Relaxed structures from a DFT study of interstitial Ag in CdS (P63mc)

They can include metastable forms and reference structures, such as a clean host or a free molecule. Learned potentials proposed many of the starting structures, and made any amorphous part.

A periodic cell (AgCd24S24, charge +1), relaxed in r2SCAN+rVV10 with forces of up to 0.12 eV/Å left:
49
Lattice="8.2872 0 -6.7361 -4.1436 7.1769 -6.7361 4.1436 7.1769 6.7361" pbc="T T T"
Ag 4.154 7.182 -12.139
S 2.033 8.361 -7.55
S 6.211 8.391 -7.553
S 4.156 4.758 -7.55
Cd 2.103 5.975 -6.737
Cd 6.189 6.004 -6.734
Cd 4.114 9.53 -6.738
Cd 8.291 9.576 -6.727
S 4.122 2.41 -4.194
S 8.291 2.377 -4.22
S -2.078 5.998 -4.22
S 2.09 6.011 -4.212
S 6.205 5.975 -4.209
S 8.299 9.544 -4.197
S 0.033 9.593 -4.196
S 4.172 9.564 -4.214
S 6.252 13.174 -4.223
Cd 2.065 1.208 -3.36
Cd 0.054 4.787 -3.407
Cd 4.139 4.796 -3.358
Cd 8.291 4.826 -3.405
Cd 2.1 8.392 -3.363
Cd 6.227 8.359 -3.365
Cd 4.137 11.943 -3.41
Cd 0.026 11.977 -3.364
Cd 6.156 1.238 -3.32
Cd -1.998 8.417 -3.323
Cd 8.304 11.889 -3.32
S 8.209 4.732 -0.871
S -0.008 4.873 -0.873
S 4.22 11.913 -0.876
S 2.032 1.177 -0.815
S 4.111 4.767 -0.829
S 6.223 8.347 -0.834
S 2.069 8.393 -0.834
S 10.367 8.354 -0.814
S 0 11.976 -0.818
Cd -0.018 2.529 -0.092
Cd 10.243 5.902 -0.093
Cd 2.189 13.08 -0.094
Cd 4.102 2.383 0.01
Cd 2.085 6.013 0.004
Cd 6.167 5.967 0.001
Cd 4.157 9.527 0.002
Cd 8.281 9.537 0.012
S 2.09 5.981 2.539
S 6.234 6 2.536
S 4.138 9.577 2.537
Cd 2.084 8.367 3.378

A periodic cell (AgCd24S24, charge -1), relaxed in r2SCAN+rVV10:
49
Lattice="8.2872 0 -6.7361 -4.1436 7.1769 -6.7361 4.1436 7.1769 6.7361" pbc="T T T"
Ag 4.163 7.196 -11.899
Cd 4.175 4.77 -10.07
S 4.107 4.782 -7.551
S 6.189 8.341 -7.554
S 2.073 8.366 -7.554
Cd 2.02 5.966 -6.756
Cd 4.139 9.579 -6.756
Cd 8.261 2.377 -6.737
Cd 6.197 5.946 -6.748
Cd 6.236 13.156 -6.742
S 0.02 9.548 -4.258
S 4.188 2.41 -4.24
S 2.128 5.975 -4.224
S 6.226 6.049 -4.215
S 4.125 9.576 -4.221
S 8.29 9.598 -4.244
S 8.317 2.552 -4.104
S -1.942 5.936 -4.103
S 6.143 13.124 -4.112
Cd 2.138 1.184 -3.405
Cd 4.199 4.792 -3.396
Cd 2.075 8.357 -3.394
Cd 6.218 8.436 -3.389
Cd 6.228 1.238 -3.339
Cd 0.134 4.711 -3.336
Cd 8.316 4.958 -3.315
Cd -2.027 8.41 -3.337
Cd 4.053 11.937 -3.336
S 2.071 1.185 -0.893
S 4.145 4.768 -0.865
S 2.055 8.329 -0.864
S 6.185 8.375 -0.862
S 10.31 8.379 -0.911
S -0.029 11.879 -0.928
S -0.01 4.752 -0.809
S 8.291 4.809 -0.79
S 4.085 11.941 -0.803
Cd 4.117 2.369 -0.053
Cd 2.069 5.943 -0.027
Cd 6.192 5.99 -0.03
Cd -0.012 9.531 -0.036
Cd 4.105 9.541 -0.019
Cd 8.267 9.55 -0.034
Cd 2.017 13.123 0.002
S 2.104 6.033 2.491
S 6.191 5.979 2.491
S 4.203 9.537 2.501
Cd 4.13 4.764 3.297
Cd 2.091 8.425 3.312

A periodic cell (AgCd24S24, atomic moments summing to 0.6 μB), relaxed in r2SCAN+rVV10 with forces of up to 0.18 eV/Å left:
49
Lattice="8.2872 0 -6.7361 -4.1436 7.1769 -6.7361 4.1436 7.1769 6.7361" pbc="T T T"
Ag 4.163 7.198 -11.923
S 4.126 4.766 -7.546
S 2.054 8.365 -7.548
S 6.2 8.362 -7.55
Cd 2.052 5.968 -6.748
Cd 6.191 5.967 -6.744
Cd 4.129 9.56 -6.748
S 4.146 2.411 -4.216
S 8.305 2.451 -4.171
S -2.025 5.974 -4.173
S 2.103 5.992 -4.219
S 6.221 6.007 -4.215
S 0.031 9.58 -4.227
S 4.154 9.576 -4.218
S 8.303 9.564 -4.221
S 6.212 13.158 -4.176
Cd 2.094 1.198 -3.379
Cd 0.089 4.748 -3.377
Cd 4.17 4.798 -3.383
Cd 8.309 4.892 -3.362
Cd 2.091 8.377 -3.387
Cd 6.226 8.398 -3.384
Cd 4.094 11.943 -3.373
Cd 6.179 1.25 -3.32
Cd -1.996 8.421 -3.319
Cd 8.313 11.902 -3.318
S -0.013 4.808 -0.851
S 4.132 4.766 -0.853
S 2.059 8.356 -0.856
S 6.2 8.364 -0.854
S 10.341 8.365 -0.855
S -0.018 11.926 -0.869
S 2.048 1.179 -0.845
S 8.256 4.772 -0.839
S 4.145 11.931 -0.845
Cd -0.022 2.446 -0.05
Cd 2.087 13.102 -0.05
Cd 4.111 2.379 -0.021
Cd 10.319 5.946 -0.046
Cd 2.075 5.97 -0.023
Cd 6.184 5.981 -0.024
Cd -0.002 9.547 -0.016
Cd 4.123 9.535 -0.017
Cd 8.267 9.539 -0.012
S 2.1 6.002 2.508
S 6.22 5.995 2.507
S 4.167 9.559 2.514
Cd 4.158 4.792 3.335
Cd 2.094 8.388 3.349

A periodic cell (AgCd24S24, charge +1), relaxed in r2SCAN+rVV10 with forces of up to 0.17 eV/Å left:
49
Lattice="8.2872 0 -6.7361 -4.1436 7.1769 -6.7361 4.1436 7.1769 6.7361" pbc="T T T"
Cd 4.111 4.876 -10.128
Cd 6.209 8.384 -10.085
S 4.026 4.762 -7.604
S 2.055 8.383 -7.567
S 6.216 8.373 -7.54
Cd 6.067 5.927 -6.812
Cd 8.266 2.422 -6.725
Cd -2.093 6.034 -6.735
Cd 1.994 6.001 -6.731
Cd -0.014 9.557 -6.727
Cd 4.128 9.562 -6.745
Ag 8.214 7.195 -5.233
S 4.142 2.404 -4.209
S 8.278 2.385 -4.193
S -2.084 6.005 -4.199
S 2.046 6.028 -4.198
S 6.167 5.991 -4.197
S -0.027 9.593 -4.192
S 4.102 9.616 -4.213
S 8.272 9.61 -4.212
S 6.173 13.182 -4.216
Cd 2.071 1.232 -3.358
Cd 6.2 1.206 -3.36
Cd -0.013 4.826 -3.357
Cd 4.053 4.763 -3.372
Cd 2.053 8.414 -3.365
Cd 4.111 11.999 -3.366
Cd 8.262 4.724 -3.312
Cd 6.12 8.445 -3.317
S 4.168 4.765 -0.852
S -0.039 12.069 -0.869
S 2.042 1.239 -0.83
S -0.039 4.824 -0.809
S 8.258 4.787 -0.81
S 2.027 8.385 -0.82
S 6.163 8.388 -0.815
S 10.329 8.414 -0.812
S 4.086 11.976 -0.836
Cd 2.128 5.948 -0.068
Cd -0.015 9.716 -0.088
Cd 6.199 6.001 0
Cd 10.302 6.023 -0.006
Cd 4.094 9.598 0.006
Cd 8.238 9.566 0.001
S 2.051 6.013 2.534
S 6.201 6.031 2.525
S 4.157 9.621 2.536
Cd 4.179 4.798 3.34
Cd 2.131 8.453 3.421

A periodic cell (AgCd24S24, charge +1), relaxed in r2SCAN+rVV10 with forces of up to 0.16 eV/Å left:
49
Lattice="8.2872 0 -6.7361 -4.1436 7.1769 -6.7361 4.1436 7.1769 6.7361" pbc="T T T"
Cd 2.079 8.248 -10.202
S 4.156 4.756 -7.586
S 2.055 8.333 -7.591
S 6.237 8.315 -7.582
Cd 2.062 5.874 -6.772
Cd 6.283 13.143 -6.764
Cd 8.262 2.345 -6.749
Cd 6.226 5.931 -6.742
Cd -0.089 9.492 -6.687
Cd 4.208 9.487 -6.701
S 4.171 2.39 -4.205
S 8.285 2.371 -4.204
S -2.065 5.968 -4.22
S 2.034 5.988 -4.244
S 6.241 5.953 -4.197
S 4.165 9.529 -4.196
S 8.316 9.536 -4.217
S -0.001 9.551 -4.189
S 6.235 13.068 -4.239
Cd 4.084 4.826 -3.452
Cd 8.388 4.802 -3.453
Cd 2.097 1.2 -3.376
Cd -0.014 4.758 -3.384
Cd -2.072 8.344 -3.375
Cd 2.081 8.364 -3.387
Cd 6.257 8.352 -3.382
Cd 0.05 11.941 -3.385
Cd 4.149 11.918 -3.389
Cd 8.332 11.918 -3.384
Ag 6.221 3.543 -1.85
S 2.082 8.346 -0.859
S 10.339 8.337 -0.851
S 6.215 8.372 -0.85
S 0.008 11.903 -0.861
S 4.123 11.927 -0.861
S 2.036 1.147 -0.847
S -0.003 4.733 -0.849
S 4.144 4.754 -0.845
S 8.293 4.75 -0.847
Cd 2.016 5.979 -0.027
Cd 6.221 6.035 0.038
Cd 0.01 9.521 -0.009
Cd 4.137 9.545 -0.013
Cd 8.284 9.545 -0.014
Cd 2.058 13.111 -0.013
S 2.144 5.981 2.497
S 6.249 5.98 2.542
S 4.172 9.556 2.517
Cd 2.11 8.368 3.348

A periodic cell (AgCd24S24, charge +1), relaxed in r2SCAN+rVV10 with forces of up to 0.15 eV/Å left:
49
Lattice="8.2872 0 -6.7361 -4.1436 7.1769 -6.7361 4.1436 7.1769 6.7361" pbc="T T T"
Ag 4.159 7.197 -11.949
S 6.207 8.379 -7.552
S 4.142 4.755 -7.547
S 2.039 8.362 -7.549
Cd 2.079 5.969 -6.747
Cd 6.187 5.986 -6.741
Cd 4.119 9.545 -6.747
S 4.126 2.413 -4.202
S 8.294 2.409 -4.209
S -2.057 5.99 -4.209
S 2.094 6.008 -4.22
S 6.213 5.985 -4.215
S 8.309 9.545 -4.207
S 0.039 9.595 -4.208
S 4.174 9.569 -4.221
S 6.237 13.164 -4.207
Cd 2.071 1.21 -3.368
Cd 0.078 4.768 -3.395
Cd 4.153 4.801 -3.373
Cd 8.302 4.864 -3.387
Cd 2.103 8.39 -3.379
Cd 6.234 8.373 -3.377
Cd 4.105 11.938 -3.396
Cd 6.154 1.251 -3.313
Cd -1.983 8.429 -3.316
Cd 8.311 11.88 -3.312
S 8.228 4.749 -0.863
S -0.014 4.845 -0.869
S 4.187 11.92 -0.869
S 2.035 1.176 -0.825
S 4.118 4.764 -0.842
S 2.062 8.376 -0.847
S 6.212 8.353 -0.845
S 10.356 8.354 -0.827
S -0.008 11.958 -0.835
Cd -0.022 2.49 -0.084
Cd 10.276 5.92 -0.072
Cd 2.14 13.088 -0.081
Cd 4.102 2.381 -0.002
Cd 2.08 5.992 -0.015
Cd 6.172 5.972 -0.017
Cd 4.139 9.527 -0.014
Cd 8.272 9.53 0.004
Cd 0.002 9.563 -0.003
S 2.099 5.987 2.523
S 6.229 6.006 2.521
S 4.146 9.573 2.523
Cd 4.171 4.803 3.359
Cd 2.095 8.369 3.368

A periodic cell (AgCd48S48, charge +1), relaxed in r2SCAN+rVV10:
97
Lattice="0 0 13.4722 12.4308 7.1769 0 0 14.3539 0" pbc="T T T"
Ag 0.005 0.006 1.329
S 0.002 2.394 2.515
S 4.169 2.41 2.512
S 2.083 5.973 2.522
S 6.223 5.994 2.521
S 10.369 5.987 2.515
S 0.003 9.545 2.514
S 4.134 9.571 2.522
S 8.266 9.587 2.514
S 2.072 13.165 2.514
S 6.213 13.174 2.522
S 10.354 13.153 2.522
S 8.301 16.749 2.521
Cd 2.144 1.243 3.422
Cd 0.002 4.832 3.37
Cd 4.161 4.795 3.364
Cd 8.255 4.768 3.367
Cd 2.075 8.36 3.364
Cd 6.204 8.383 3.364
Cd 10.291 8.419 3.422
Cd 0.007 11.883 3.423
Cd 4.183 11.944 3.369
Cd 8.276 11.974 3.364
Cd 10.361 15.54 3.365
Cd 6.231 15.563 3.364
S 2.069 1.199 5.929
S 4.145 4.781 5.891
S 8.293 4.79 5.89
S 2.065 8.375 5.891
S 6.217 8.379 5.891
S 10.357 8.375 5.93
S 0 11.963 5.93
S 4.137 11.967 5.892
S 8.284 11.959 5.891
S 12.429 11.957 5.893
S 6.21 15.557 5.891
S 10.363 15.553 5.891
Cd 4.153 2.401 6.744
Cd 2.076 5.983 6.71
Cd 6.212 5.986 6.71
Cd 10.353 5.979 6.749
Cd -0.001 9.557 6.743
Cd 4.14 9.566 6.711
Cd 8.274 9.578 6.743
Cd 2.078 13.157 6.75
Cd 6.217 13.165 6.711
Cd 10.352 13.161 6.711
Cd 8.287 16.744 6.709
Cd 12.429 9.579 6.75
S 2.08 5.989 9.242
S 6.203 5.984 9.242
S 4.145 9.558 9.243
S 6.226 13.163 9.243
S 10.348 13.167 9.243
S 8.282 16.735 9.242
S 4.137 2.391 9.276
S 10.356 5.98 9.285
S -0.001 9.572 9.275
S 8.287 9.569 9.275
S 12.427 9.573 9.286
S 2.073 13.157 9.286
Cd 8.264 4.772 10.037
Cd 4.166 11.949 10.036
Cd 12.429 11.989 10.036
Cd 2.07 1.199 10.098
Cd 4.14 4.789 10.079
Cd 2.075 8.373 10.08
Cd 6.212 8.369 10.08
Cd 10.352 8.375 10.097
Cd -0.001 11.957 10.095
Cd 8.288 11.966 10.081
Cd 6.215 15.548 10.079
Cd 10.352 15.552 10.08
S 8.191 4.731 12.584
S 4.117 4.773 12.617
S 2.069 8.396 12.618
S 6.229 8.357 12.618
S 4.235 11.906 12.584
S 8.305 11.951 12.619
S 12.425 12.072 12.583
S 6.188 15.537 12.617
S 10.35 15.575 12.618
S 2.033 1.179 12.658
S 10.378 8.356 12.655
S 12.427 19.167 12.653
Cd 4.128 2.387 13.449
Cd 12.418 9.732 13.364
Cd 2.206 13.073 13.363
Cd 10.221 20.253 13.366
Cd 2.091 6.018 13.462
Cd 6.167 5.979 13.462
Cd 4.161 9.529 13.463
Cd 8.285 9.566 13.451
Cd 6.256 13.16 13.462
Cd 10.331 13.198 13.463
Cd 8.258 16.708 13.462
Cd 12.426 16.75 13.451

A periodic cell (AgCd24S24, charge +1), relaxed in r2SCAN+rVV10 with forces of up to 0.20 eV/Å left:
49
Lattice="8.2872 0 -6.7361 -4.1436 7.1769 -6.7361 4.1436 7.1769 6.7361" pbc="T T T"
Cd 4.161 4.799 -10.135
S 4.136 4.793 -7.605
S 2.181 8.36 -7.647
S 6.242 8.384 -7.576
Cd 0.141 9.519 -6.878
Cd 8.212 2.376 -6.838
Cd -2.069 6.019 -6.77
Cd 2.079 5.984 -6.764
Cd 4.194 9.612 -6.763
Cd 4.111 2.42 -6.75
Cd 6.179 5.988 -6.747
S 4.183 2.44 -4.214
S 8.341 2.439 -4.242
S -2.055 5.984 -4.239
S 2.079 6.003 -4.229
S 6.188 6.025 -4.215
S 0.073 9.575 -4.24
S 4.198 9.632 -4.239
S 8.303 9.59 -4.239
S 6.253 13.182 -4.247
Cd 2.117 1.236 -3.391
Cd 6.231 1.202 -3.442
Cd 0.015 4.81 -3.391
Cd 4.14 4.817 -3.359
Cd 2.2 8.371 -3.413
Cd 6.242 8.414 -3.379
Cd 4.183 12.013 -3.389
Cd 8.228 4.864 -3.343
Cd -2.017 8.319 -3.345
Cd 0.106 12.019 -3.347
S 6.205 8.387 -0.852
S 10.304 8.377 -0.879
S 2.082 8.5 -0.891
S 4.141 12.009 -0.861
S 2.088 1.247 -0.845
S -0.017 4.815 -0.848
S 4.066 4.799 -0.815
S 8.243 4.819 -0.837
S -0.014 12.019 -0.847
Cd 1.992 6.163 -0.081
Cd 6.152 5.999 -0.026
Cd 10.324 5.998 -0.035
Cd -0.011 9.634 -0.029
Cd 4.179 9.629 -0.014
Ag 2.195 3.608 1.441
S 2.081 6.023 2.515
S 6.262 6.032 2.506
S 4.187 9.598 2.518
Cd 2.099 8.466 3.335

A periodic cell (AgCd24S24, charge +1), relaxed in HSE06:
49
Lattice="8.2872 0 -6.7361 -4.1436 7.1769 -6.7361 4.1436 7.1769 6.7361" pbc="T T T"
Ag 4.154 7.183 -12.135
S 2.035 8.361 -7.55
S 6.213 8.392 -7.551
S 4.157 4.757 -7.55
Cd 2.106 5.976 -6.735
Cd 6.188 6.006 -6.733
Cd 4.116 9.53 -6.737
S 4.12 2.407 -4.194
S 8.291 2.389 -4.222
S -2.069 5.992 -4.224
S 2.089 6.009 -4.211
S 6.205 5.977 -4.209
S 8.299 9.544 -4.197
S 0.03 9.593 -4.196
S 4.17 9.562 -4.213
S 6.24 13.167 -4.224
Cd 2.063 1.206 -3.359
Cd 0.057 4.784 -3.407
Cd 4.139 4.796 -3.36
Cd 8.287 4.831 -3.405
Cd 2.097 8.391 -3.364
Cd 6.226 8.36 -3.364
Cd 4.129 11.936 -3.41
Cd 0.023 11.976 -3.363
Cd 6.153 1.24 -3.318
Cd -1.996 8.418 -3.319
Cd 8.303 11.886 -3.317
S 8.195 4.726 -0.878
S -0.008 4.889 -0.879
S 4.234 11.905 -0.881
S 2.028 1.175 -0.808
S 4.113 4.768 -0.83
S 6.225 8.349 -0.833
S 2.069 8.393 -0.834
S 10.375 8.35 -0.809
S 0 11.984 -0.813
Cd -0.018 2.55 -0.101
Cd 10.225 5.892 -0.1
Cd 2.207 13.07 -0.102
Cd 4.106 2.386 0.01
Cd 2.087 6.014 0.005
Cd 6.167 5.969 0.002
Cd 4.159 9.526 0.003
Cd 8.284 9.538 0.011
Cd 0.005 9.579 0.009
S 2.09 5.98 2.542
S 6.231 5.998 2.539
S 4.139 9.576 2.54
Cd 2.084 8.366 3.378

A periodic cell (AgCd24S24, net moment 1 μB), relaxed in HSE06:
49
Lattice="8.2872 0 -6.7361 -4.1436 7.1769 -6.7361 4.1436 7.1769 6.7361" pbc="T T T"
Ag 4.163 7.197 -11.935
S 4.13 4.768 -7.546
S 2.055 8.366 -7.547
S 6.202 8.365 -7.548
Cd 2.058 5.97 -6.748
Cd 6.193 5.972 -6.743
Cd 4.129 9.559 -6.747
S 4.144 2.411 -4.219
S 8.303 2.462 -4.165
S -2.015 5.966 -4.168
S 2.104 5.992 -4.219
S 6.218 6.007 -4.214
S 0.031 9.577 -4.229
S 4.151 9.571 -4.218
S 8.298 9.561 -4.222
S 6.199 13.15 -4.17
Cd 2.091 1.196 -3.38
Cd 0.091 4.746 -3.375
Cd 4.166 4.797 -3.383
Cd 8.306 4.894 -3.363
Cd 2.089 8.375 -3.385
Cd 6.223 8.393 -3.383
Cd 4.09 11.939 -3.373
Cd 6.173 1.249 -3.318
Cd -1.994 8.422 -3.317
Cd 8.31 11.898 -3.317
S -0.009 4.819 -0.85
S 4.132 4.77 -0.853
S 2.063 8.358 -0.855
S 6.202 8.362 -0.854
S 10.342 8.366 -0.857
S -0.016 11.928 -0.871
S 2.052 1.181 -0.849
S 8.247 4.769 -0.84
S 4.156 11.926 -0.846
Cd -0.02 2.461 -0.056
Cd 10.307 5.938 -0.052
Cd 2.104 13.098 -0.056
Cd 4.112 2.381 -0.023
Cd 2.079 5.976 -0.019
Cd 6.184 5.981 -0.02
Cd 4.129 9.535 -0.015
Cd 8.272 9.54 -0.014
Cd 0 9.552 -0.017
S 2.099 6.002 2.509
S 6.215 5.992 2.51
S 4.165 9.557 2.515
Cd 4.153 4.789 3.336
Cd 2.091 8.387 3.349

A periodic cell (AgCd24S24, charge -1), relaxed in HSE06:
49
Lattice="8.2872 0 -6.7361 -4.1436 7.1769 -6.7361 4.1436 7.1769 6.7361" pbc="T T T"
Ag 4.162 7.194 -11.898
Cd 4.171 4.772 -10.073
S 4.112 4.784 -7.551
S 6.191 8.344 -7.552
S 2.076 8.368 -7.554
Cd 6.204 5.947 -6.752
Cd 2.022 5.967 -6.76
Cd 4.141 9.585 -6.757
Cd 8.268 2.368 -6.735
Cd 6.244 13.164 -6.735
S 0.016 9.546 -4.259
S 4.184 2.411 -4.244
S 2.125 5.967 -4.223
S 6.229 6.047 -4.215
S 4.118 9.574 -4.218
S 8.287 9.596 -4.246
S 8.317 2.549 -4.094
S -1.942 5.929 -4.094
S 6.134 13.12 -4.099
Cd 4.2 4.79 -3.399
Cd 2.068 8.352 -3.397
Cd 6.214 8.436 -3.394
Cd 6.226 1.235 -3.342
Cd 0.127 4.709 -3.332
Cd 8.316 4.95 -3.313
Cd -2.03 8.402 -3.338
Cd 4.049 11.935 -3.329
S 2.085 1.193 -0.905
S 4.15 4.773 -0.866
S 2.058 8.33 -0.866
S 6.184 8.377 -0.864
S 10.308 8.386 -0.919
S -0.029 11.877 -0.934
S -0.002 4.746 -0.803
S 8.298 4.817 -0.788
S 4.081 11.944 -0.798
Cd 4.122 2.372 -0.055
Cd 2.071 5.944 -0.026
Cd 6.199 5.991 -0.028
Cd -0.011 9.536 -0.039
Cd 4.107 9.546 -0.019
Cd 8.271 9.553 -0.039
Cd 2.012 13.132 0.003
S 2.098 6.034 2.49
S 6.187 5.972 2.492
S 4.203 9.539 2.499
Cd 4.122 4.763 3.297
Cd 2.09 8.426 3.311
Cd 6.279 8.356 3.325

A periodic cell (AgCd24S24, charge +1), relaxed in DD-RSH-CAM:
49
Lattice="8.2872 0 -6.7361 -4.1436 7.1769 -6.7361 4.1436 7.1769 6.7361" pbc="T T T"
Ag 4.154 7.182 -12.146
S 6.214 8.394 -7.551
S 4.158 4.755 -7.549
S 2.032 8.361 -7.55
Cd 2.108 5.976 -6.735
Cd 6.187 6.008 -6.733
Cd 4.115 9.528 -6.737
S 4.119 2.406 -4.193
S 8.291 2.387 -4.227
S -2.07 5.992 -4.228
S 2.088 6.009 -4.21
S 6.206 5.977 -4.208
S 8.301 9.543 -4.196
S 0.03 9.594 -4.195
S 4.17 9.562 -4.212
S 6.241 13.168 -4.227
Cd 2.062 1.206 -3.355
Cd 0.053 4.787 -3.41
Cd 4.139 4.796 -3.361
Cd 8.287 4.827 -3.408
Cd 2.097 8.391 -3.364
Cd 6.226 8.36 -3.364
Cd 4.132 11.938 -3.413
Cd 0.023 11.977 -3.358
Cd 6.154 1.24 -3.318
Cd -1.997 8.418 -3.319
Cd 8.303 11.886 -3.318
S 8.185 4.72 -0.882
S -0.007 4.901 -0.883
S 4.245 11.898 -0.885
S 2.021 1.171 -0.802
S 4.112 4.766 -0.83
S 6.227 8.349 -0.833
S 10.383 8.346 -0.802
S 2.068 8.395 -0.833
S 0 11.993 -0.806
Cd -0.017 2.563 -0.103
Cd 10.214 5.886 -0.102
Cd 2.218 13.064 -0.105
Cd 4.102 2.384 0.011
Cd 2.089 6.017 0.006
Cd 6.165 5.97 0.003
Cd 4.16 9.524 0.005
Cd 8.287 9.535 0.011
Cd 0.005 9.583 0.009
S 2.09 5.979 2.544
S 6.231 5.998 2.541
S 4.139 9.575 2.543
Cd 2.084 8.365 3.382

A periodic cell (AgCd24S24, net moment 1 μB), relaxed in DD-RSH-CAM with forces of up to 0.12 eV/Å left:
49
Lattice="8.2872 0 -6.7361 -4.1436 7.1769 -6.7361 4.1436 7.1769 6.7361" pbc="T T T"
Ag 4.162 7.197 -11.948
S 4.13 4.765 -7.543
S 2.053 8.366 -7.545
S 6.203 8.366 -7.545
Cd 2.061 5.971 -6.746
Cd 6.191 5.973 -6.742
Cd 4.128 9.557 -6.746
S 4.141 2.41 -4.218
S 8.304 2.457 -4.17
S -2.02 5.969 -4.172
S 2.103 5.992 -4.218
S 6.219 6.006 -4.213
S 0.032 9.58 -4.228
S 4.152 9.572 -4.217
S 8.3 9.559 -4.221
S 6.203 13.152 -4.174
Cd 2.089 1.196 -3.375
Cd 0.087 4.749 -3.381
Cd 4.166 4.797 -3.384
Cd 8.306 4.889 -3.367
Cd 2.089 8.375 -3.386
Cd 6.223 8.393 -3.384
Cd 4.095 11.941 -3.378
Cd 6.171 1.25 -3.317
Cd -1.992 8.423 -3.315
Cd 8.309 11.896 -3.315
S -0.009 4.833 -0.856
S 4.132 4.768 -0.853
S 2.062 8.359 -0.856
S 6.203 8.363 -0.854
S -0.016 11.937 -0.863
S 4.168 11.919 -0.852
S 2.043 1.176 -0.84
S 8.235 4.763 -0.846
S 10.35 8.362 -0.848
Cd -0.02 2.478 -0.06
Cd 10.292 5.93 -0.055
Cd 2.118 13.089 -0.06
Cd 4.108 2.38 -0.023
Cd 2.081 5.978 -0.019
Cd 6.181 5.982 -0.019
Cd 4.13 9.532 -0.014
Cd 8.274 9.537 -0.014
Cd 0.001 9.555 -0.016
S 2.1 6.002 2.511
S 6.215 5.993 2.512
S 4.165 9.557 2.517
Cd 4.154 4.79 3.34
Cd 2.092 8.386 3.354

A periodic cell (AgCd24S24, charge -1), relaxed in DD-RSH-CAM:
49
Lattice="8.2872 0 -6.7361 -4.1436 7.1769 -6.7361 4.1436 7.1769 6.7361" pbc="T T T"
Ag 4.163 7.196 -11.899
Cd 4.175 4.77 -10.07
S 4.107 4.782 -7.551
S 6.189 8.341 -7.554
S 2.073 8.366 -7.554
Cd 2.02 5.966 -6.756
Cd 4.139 9.579 -6.756
Cd 8.261 2.377 -6.737
Cd 6.197 5.946 -6.748
Cd 6.236 13.156 -6.742
S 0.02 9.548 -4.258
S 4.188 2.41 -4.24
S 2.128 5.975 -4.224
S 6.226 6.049 -4.215
S 4.125 9.576 -4.221
S 8.29 9.598 -4.244
S 8.317 2.552 -4.104
S -1.942 5.936 -4.103
S 6.143 13.124 -4.112
Cd 2.138 1.184 -3.405
Cd 4.199 4.792 -3.396
Cd 2.075 8.357 -3.394
Cd 6.218 8.436 -3.389
Cd 6.228 1.238 -3.339
Cd 0.134 4.711 -3.336
Cd 8.316 4.958 -3.315
Cd -2.027 8.41 -3.337
Cd 4.053 11.937 -3.336
S 2.071 1.185 -0.893
S 4.145 4.768 -0.865
S 2.055 8.329 -0.864
S 6.185 8.375 -0.862
S 10.31 8.379 -0.911
S -0.029 11.879 -0.928
S -0.01 4.752 -0.809
S 8.291 4.809 -0.79
S 4.085 11.941 -0.803
Cd 4.117 2.369 -0.053
Cd 2.069 5.943 -0.027
Cd 6.192 5.99 -0.03
Cd -0.012 9.531 -0.036
Cd 4.105 9.541 -0.019
Cd 8.267 9.55 -0.034
Cd 2.017 13.123 0.002
S 2.104 6.033 2.491
S 6.191 5.979 2.491
S 4.203 9.537 2.501
Cd 4.13 4.764 3.297
Cd 2.091 8.425 3.312
